Calculations on GeNTe (space group C2/m, No. 12) with r2SCAN+rVV10 yield a m$_h$* along b of 0.045 m₀, a hole effective mass along a of 0.046 m₀ and an effective hole mass along the ab-plane normal of 7.2 m₀.
With r2SCAN, we obtain for YRu$_2$Ge$_2$B (space group P4/mmm, No. 123) a free-carrier plasma frequency of 4.33 eV, a √⟨v_F²⟩ of 5.23 ×10⁵ m/s, a ρλ of 14.7 ×10⁻¹⁶ Ω m², a smallest intraband plasma frequency of 3.70 eV, a ħω_p (max) of 5.37 eV and a resistivity–mean free path product along the best axis of 10.3 ×10⁻¹⁶ Ω m².
Calculations on trigonal Ba-Ca-In-Sn compound BaCaIn2Sn2 (space group P-3m1) with r2SCAN yield an elastic tensor component C$_{11}$ of 85.3 GPa, an elastic tensor component C$_{12}$ of 25.1 GPa, an elastic tensor component C$_{13}$ of 21.4 GPa, an elastic tensor component C$_{33}$ of 44.6 GPa, an elastic tensor component C$_{44}$ of 24.2 GPa and an elastic tensor component C$_{14}$ of -8.5 GPa.
With HSE06, we obtain for CoTc$_2$O$_8$ (space group P-3m1, No. 164) a largest sphere-integrated Co moment magnitude of 2.62 Bohr magnetons.
Calculations on YNiCuSn$_2$ (space group I-4m2, No. 119) with r2SCAN yield a bare intraband plasma frequency ħω_p of 5.20 eV, a minimum principal-axis bare plasma energy ħω_p,min of 4.69 eV, a lowest volume plasmon energy E$_p$ of 14.01 eV, a solar absorptance of an opaque sample of 46 %, a daylight transmittance of a 10 nm film of 30 % and a width of the hyperbolic region of 0.00 eV.
With r2SCAN, we obtain for SrCe$_2$N$_3$ (space group P6$_3$/mmc, No. 194) a net spin moment of 0.00 μ_B/atom.
With r2SCAN, we obtain for Ra$_3$Bi$_2$MgO$_9$ (space group P-3m1, No. 164) a bismuth 6s occupation number per atom of 1.0, an E$_F$-referenced center of mass of the occupied Bi 6s partial DOS of -8.61 eV, a bismuth 6p occupation number per atom of 1.1, an E$_F$-referenced center of mass of the occupied Bi 6p partial DOS of -3.76 eV, an oxygen 2p occupation number per atom of 5.2 and an E$_F$-referenced center of mass of the occupied O 2p partial DOS of -1.47 eV.
Calculations on pharmacolite (CaHAsO$_4$·2H$_2$O) with r2SCAN+rVV10 yield a m$_h$* (13° from c*) of 5.2 m₀ and a hole eff. mass (13° from a) of 14 m₀.
Calculations on CaMgGeCl$_6$ (space group P4$_2$nm, No. 102) with r2SCAN+rVV10 yield an energy offset between the first and second valence bands of 0.00 eV.
With r2SCAN, we obtain for TiMoGe4 (space group C2/m) a free-carrier plasma frequency of 4.65 eV, a √⟨v_F²⟩ of 6.30 ×10⁵ m/s, a ρλ of 15.4 ×10⁻¹⁶ Ω m², a smallest intraband plasma frequency of 3.51 eV, a ħω_p (max) of 5.32 eV and a resistivity–mean free path product along the best axis of 12.3 ×10⁻¹⁶ Ω m².
With r2SCAN+U, we obtain for pyrochlore Tl$_2$Mn$_2$O$_7$ a site-projected magnetic moment of Mn of 2.70 Bohr magnetons. Experimentally, it has an ordered moment of 2.907 μB (for Mn, neutron powder diffraction).
With r2SCAN, we obtain for Mn2TaAl (space group Fm-3m) a free-carrier plasma frequency of 3.91 eV, a √⟨v_F²⟩ of 3.97 ×10⁵ m/s, a ρλ of 13.4 ×10⁻¹⁶ Ω m² and a current spin polarisation P of 37 %.
With r2SCAN, we obtain for AgCu5S4 (space group Pmmn) an electric field gradient V$_{zz}$ at Ag of 1.52 ×10²¹ V/m² and an EFG asymmetry parameter η at the Ag site of 0.47.
With r2SCAN, we obtain for ScTiRu2 (space group P4/mmm) an absorptive part ε$_2$ of the interband dielectric function averaged from 800 to 2500 nm of 10.
Calculations on PdF2 (space group P21/c) with r2SCAN yield a mean atomic volume of 15.1 Å³/atom. Experimentally, PdF2 (P42/mnm) has a volume of 13.64 Å³/atom (diffraction).
With r2SCAN+rVV10 shifted to the HSE06 gap, we obtain for Rb$_2$PuS$_3$ (space group C2/m, No. 12) a zero-frequency electronic refractive index of 2.28, an electronic part of the relative permittivity (ε$_{el}$) of 5.21, a refractive index n (λ = 589 nm) of 2.35, a double refraction at long wavelengths of 0.286, a double refraction for 589 nm light of 0.447 and a direct optical absorption onset E$_{onset}$ at 1 μm⁻¹ of 1.74 eV.